How well do first-principles methods describe HgO (Pnma)?

Cohesive energy: calculated: GGA-PBE 1.96 eV/atom | experiment: 2.0619 eV per atom (rhombic, 0 K); 401.32 kJ/mol, or 2.0797 eV per atom (298 K); 400 kJ/mol, or 2.07 eV per atom (heats of formation)
Band gap: calculated: GGA-PBE 1.42 eV; HSE 2.86 eV | experiment: 2.2 eV (at an unstated temperature)